First-principles data

Calculations on CuAl2-type CrSb₂ (↑↓↑↓ spin stacking of (110) planes) with PBE yield an electronic density of states near the Fermi level (within about 0.4 eV) of 0.657 states/eV per atom, a largest local magnetic moment (spin contribution) of 2.424 Bohr magnetons and an energy difference ΔE relative to the ferromagnetically initialised solution of 7.81 meV per Cr atom. In experiments on CrSb2 (Pnnm), the ordered moment is 1.94 μB (for Cr, by neutron diffraction).

With PET-OMat-S (machine-learned potential), we obtain for Cd₄ZnHgTe₆ (#6) (ε_[010] = +2.25%, uniaxial) a ΔE vs. the undeformed cell of 2.112 meV per atom and a uniaxial stress (+ tensile, − compressive) of 0.851 GPa.

With HSE03, we obtain for Zn2SSe (P3m1) a calculated E_g^dir of 2.308 eV.

With PET-OMat-S (machine-learned potential), we obtain for lonsdaleite (C) (remark: without LO-TO splitting) a highest optical phonon frequency at Γ of 1268 1/cm. As measured, C (diamond, Fd-3m) has a highest zone-centre phonon of 1332 cm⁻¹ (single crystal, Raman).

Calculations on Se (#152) (under +3% shear between [112̄0] and [11̄00]) with PBE+D3(BJ) yield a ΔE vs. the undeformed cell of 0.913 meV per atom and a stress in shear of 0.391 GPa.

Calculations on TaNbC₂ (#59) with SevenNet-l3i5 (machine-learned potential) yield an arithmetic mean of the Voigt and Reuss shear moduli of 161.7 GPa, a Young's modulus E in the Hill approximation of 413.4 GPa, a Hill-averaged Poisson ratio of 0.279, a v_L (polycrystal) of 6.954 km/s, an aggregate shear-wave velocity V_S of 3.852 km/s and a Debye temperature (elastic) of 568.5 K.

Calculations on InGaAl2O6 (R3) (+1% uniaxial strain along [0001]) with PET-OMAD-S (machine-learned potential) yield a ΔE vs. the undeformed cell of 0.863 meV per atom and a uniaxial stress (+ tensile, − compressive) of 2.801 GPa.

Calculations on HfZrNiSi₂ (#119) with SevenNet-l3i5 (machine-learned potential) yield a lowest Γ-point phonon frequency excluding acoustic modes (imaginary reported as negative) of -105.5 1/cm.

With r2SCAN, we obtain for LiIr (P-6m2) a calculated band gap of 0.00 eV.

With LDA, we obtain for PbSi₅C₃Ge₃ (#156) an electronic density of states near the Fermi level (within about 0.4 eV) of 0.282 states/eV per atom.

With PBEsol, we obtain for Gd₂AlGaO₆ (#8) a magnetic moment of 1.40 μB per atom.

With PBE, we obtain for YAlN₂ (#156) an ε_s of 12.4.

Calculations on HfSnTi₂O₈ (#3) with PBEsol (remark: doubtful) yield a direction-averaged hole mass m_h (harmonic mean) of 2.621 mₑ.

With PBEsol, we obtain for HfTa₂NbC₄ (#10) an enthalpy of formation of -0.78 eV per atom.

Calculations on Ga₂AlP₂As (#156) (ε_[11̄00] = +2%, uniaxial) with HSE06@PBE yield a calculated band gap of 2.05 eV.

Calculations on Ta₂NbCN₂ (#6) with MACE-MPA-0 (machine-learned potential) (remark: without LO-TO splitting) yield a highest optical phonon frequency at Γ of 566 1/cm.